Formula  Space group  Case  Theory  Remark  Result  experiment
SnWO5  Pm, monoclinic  under biaxial strain of +2.25% in the (010) plane  r2SCAN  -  cell volume per atom 14.1 Å³ per atom  -
nickel  -  -  MS2  -  cell volume per atom 10.4 Å³ per atom  volume = 10.94 Å³/atom (293 K, diffraction)
CaMg2Sb2  P-3m1, trigonal  -  PET-MAD-S 1.6 (machine-learned potential)  -  cell volume per atom 28.4 Å³ per atom  volume = 28.51 Å³/atom (diffraction)
copper aluminum dioxide  P3m1, trigonal  -  r2SCAN  -  cell volume per atom 11.0 Å³ per atom  CuAlO2 (R-3m): volume = 10.04 Å³/atom (diffraction)
Co2CuAl2  I4/mmm, tetragonal  -  PBE  -  unit cell dimension a 2.856 Å; density 6.371 g/cc; mean NN distance 2.491 Å  -
LiAgTa2O6  R3, rhombohedral  under biaxial strain of -3% in the (0001) plane  HSE06@PBE  -  calculated band gap 4.15 eV  -
PdNi3Ge2Si2  Pm, monoclinic  -  PET-OMat-S (machine-learned potential)  -  Voigt–Reuss–Hill shear modulus 51.50 GPa; polycrystalline Young's modulus (Hill) 137.6 GPa  -
Cu3AsSe3  R3c, rhombohedral  -  PBEsol  -  cell volume per atom 18.6 Å³ per atom  -
ScNbSe4  P-6m2  -  PBE+D3(BJ)  -  cell volume per atom 22.3 Å³ per atom  -
BaPt5  P6/mmm, hexagonal  -  rSCAN  -  cell volume per atom 19.4 Å³ per atom  -
TiRe  Cmmm, orthorhombic  -  PBE  -  lowest optical phonon frequency at Γ (imaginary shown as negative) 206.0 cm⁻¹  -
Ga6TeS2Se3  P321, trigonal  under biaxial strain of -2.4% in the (0001) plane  PBE+D3(BJ)  doubtful  energy relative to the unstrained structure 10.91 meV/atom  -